First-principles data

Ti3Cr2SiO10 [C2] by r2SCAN+U → magnetic moment per atom 0.00 Bohr magnetons per atom
MnNiMgO4 [Cmmm] by r2SCAN+U → ρ_calc 4.67 g/cm³, formation energy ΔEcp relative to the most competing phases 16 meV/atom
Al3Pd2Fe [P4/mmm] by r2SCAN → atomic volume 13.5 Å³/atom
V5Si3 [P63/mcm], no spin by r2SCAN → ΔHf -0.56 eV atom⁻¹ [experiment: V5Si3 (I4/mcm): formation enthalpy -401.7 kJ/mol, or -0.52037 eV/atom]
cubic NbN by r2SCAN → K0 325 GPa [experiment: bulk modulus 319 GPa (on a polycrystal)]
CaMg4Te5 [I4/mmm] by r2SCAN+rVV10 → ρ_calc 4.72 g/cm³, formation energy ΔEcp relative to the most competing phases 53 meV/atom, cohesive energy (E_coh) 3.36 eV atom⁻¹
NdCrO4 [I41/amd] by r2SCAN+U → ΔHf -2.75 eV atom⁻¹
rutile-type VF2 by r2SCAN+U → K0 106 GPa
layered perovskite MoSr2O4 [I4/mmm] by r2SCAN+rVV10 → computed Eg 0.00 eV [experiment: band gap 0 eV (a metal, no gap)]
luzonite Ga3AlAs4 [P-43m], (100) surface by r2SCAN → E_surf 0.96 J m⁻²
MnFe4In5O15 [Cmcm] by r2SCAN+U+rVV10 → ρ_calc 6.20 g/cm³, formation energy ΔEcp relative to the most competing phases 9 meV/atom
ZrHf2FeN5 [Cm] by r2SCAN → ρ_calc 8.84 g/cm³, cohesive energy (E_coh) 6.66 eV atom⁻¹, density of states at the Fermi energy 0.029 per eV per atom
Cu3ZrO5 [P-1] by r2SCAN → computed minimum direct band gap 0.98 eV
CoReNb2B3 [Cmcm], (113) slab by r2SCAN → E_surf 2.95 J m⁻²
BiAg2IO6 [C2/m], (021) slab by r2SCAN+rVV10 → E_surf 1.01 J m⁻²
BiGa4As3 [P-43m] by r2SCAN+rVV10 → computed Eg 0.00 eV